PBE gives the (110) surface of LaAlGe (space group I41md) (6.0 Å film) a density of states within about 0.2 eV of the Fermi level of 0.370 states/eV per atom.
In the lab, MoN (P63mc) shows a volume of 10.01 Å³/atom (diffraction). PBEsol predicts that WC-type MoN has a volume of 9.9 Å³ per atom.